First-principles data

formula; space group; case; observed; method; remark; calculated smallest direct gap [eV]
K4ZnSbAs; R3m; -; -; HSE06@PBE; -; 1.309
RbHClF; Ima2; -; -; HSE; -; 6.573
CsPt2Se3; R-3m; biaxial ε_∥ = +1%, (0001) plane; -; HSE06@PBE; -; 1.621
In2GaP3; I-4m2; -; -; HSE06+D3(BJ); -; 1.483
cubic CsPbBr3; Pm-3m; +3% uniaxial strain along [110], other dimensions held; -; DFT-LDA; -; 1.497
ordered Si0.5Ge0.5; P3m1; biaxial ε_∥ = -1%, (10-10) plane; -; r²SCAN; -; 1.100
YScN2; P3m1; -; -; B3LYP; doubtful: the step to a band edge, which was taken from another method's bands, may not hold here; 2.047
ScGaO3; R3c; -; -; HSE; -; 5.260
LaScO3; P3m1; -; LaScO3 (Pnma): band gap 6.0 eV (onset of optical conductivity); r²SCAN; -; 4.173
ordered Cd0.25Zn0.75Se; R3m; -; Cd0.25Zn0.75Se (alloy, F-43m): band gap 2.46 eV (film, 15 K, photoluminescence); GGA-PBEsol; -; 0.906
HfNBr; -; two-dimensional (2D) nanosheet; -; r²SCAN; -; 2.526
HfSiC2; P63mc; under uniaxial strain of -1.5% in the [11-20] direction; -; r²SCAN; -; 1.263